First-principles data

At the r²SCAN+rVV10 level, KMn2AsTe [I4mm] shows a modulus of rigidity of 16 GPa and an E of 41 GPa.
At the r²SCAN+rVV10 level, Ti3Cu3Sb4 [Cmcm] shows an average volume per atom of 18 Å³/atom.
According to r²SCAN+U, Li8Mn3Ti4O15 [Cm] has an energy lowering from the trial's own spin structure to the most stable one found, whether collinear or non-collinear of 34.4 meV per magnetic atom, an energy gain of noncollinear order at fixed geometry of 34.8 meV per magnetic atom, an angle between the closest noncollinear magnetic moments of 121 °, an E(lowest collinear) − E(noncollinear) of 24.6 meV per magnetic atom, an energy lowering from the most stable planar or collinear to a non-coplanar spin structure of 0.0 meV per magnetic atom and an energy gain of the most stable spin configuration, collinear or otherwise, over ferromagnetic alignment of 295 meV per magnetic atom.
At the HSE06 level, NdRu2O5 [Pnma] shows a ΔH_f of -1.8 eV per atom.
According to r²SCAN, Ge5Si3O16 [C2] has a compression modulus of 20 GPa.
In experiments on Fe2SiO4 (fayalite, Pnma), the formation enthalpy is -1478.2 kJ/mol (298.15 K). At the r²SCAN level, Fe2SiO4 [C2/m] shows a ΔH_f of -1.7 eV per atom.
According to r²SCAN, TaRhCu [Pnma] has a total magnetic moment per atom of 0.0 μB per atom.
According to PBEsol, the (102) surface of Fe5SiB2 [I4/mcm] has a surface energy σ of 2.7 J/m^2.
In experiments on CuRh2O4 (I41/amd), the volume is 10.76 Å³/atom (295 K, diffraction). According to HSE06, tetragonal spinel CuRh2O4 has an average volume per atom of 11 Å³/atom.
According to r²SCAN, MnFeIn2O6 [Pc] has a largest site-resolved magnetic moment of 3.75 μ_B, a saturation magnetization of 0.00 T and an energy by which FM order is favored over the best competing order of -134 meV per magnetic atom.
According to the RPA on formation and cohesion (on r²SCAN's orbitals), La4As3 [I-43d] (remark: from grey As) has a formation energy from exact exchange plus RPA correlation (EXX+RPA) of -1.40 eV per atom.
At the HSE06 level, Ra2ZrO4 [P2_1/c] shows a ΔH_f of -3.0 eV per atom.